According to PBEsol, RhGa [P213] (-2% biaxial strain parallel to (001)) has a volume of 14 Å³ per atom. In the lab, unstrained RhGa (Pm-3m) shows a volume of 13.55 Å³/atom (diffraction).

At the r2SCAN+D3(BJ) level, SnCl3Br [Pmn21] (2 GPa) shows a volume of 28 Å³ per atom.

According to PET-OMat-S (machine-learned potential), Fe5Zn [P4/mmm] has a volume of 12 Å³ per atom.

At the LDA+SOC level, PdTl6 [P4/mmm] shows a volume of 25 Å³ per atom.

At the rev-vdW-DF2 level, Hg2CaGe [Fm-3m] shows a volume of 23 Å³ per atom.

According to PET-OMat-S (machine-learned potential), Lu2Pt5Si2 [P4/mmm] has a volume of 17 Å³ per atom.

According to r2SCAN+rVV10, Sn3HfSSe7 [Cm] (+1% uniaxial strain along [010]) has a volume of 26 Å³ per atom.

At the rev-vdW-DF2 level, TaWMo2Se8 [P-6m2] (-1.5% biaxial strain parallel to (0001)) shows a volume of 20 Å³ per atom.

According to r²SCAN, La2Pd3PtAgGa3 [Cm] (-2% biaxial strain parallel to (001)) (remark: doubtful: it relaxed to a cell whose proportions differ from the given one's by over 8%) has a volume of 20 Å³ per atom.

According to PBEsol, SnSiO4 [R3m] (remark: doubtful: the cells may differ in a second way, such as a distortion that only some of them made, so their differences needn't come from the stated change) has a volume of 18 Å³ per atom.

At the r²SCAN level, NbTaCr2C4 [R-3m] (remark: doubtful) shows a volume of 10 Å³ per atom.

At the HSE06 level, hexagonal WO3 [P6/mmm] (-1% biaxial strain parallel to (11-20)) shows a volume of 15 Å³ per atom. Experimentally, unstrained WO3 (P6/mmm) has a volume of 14.99 Å³/atom (diffraction).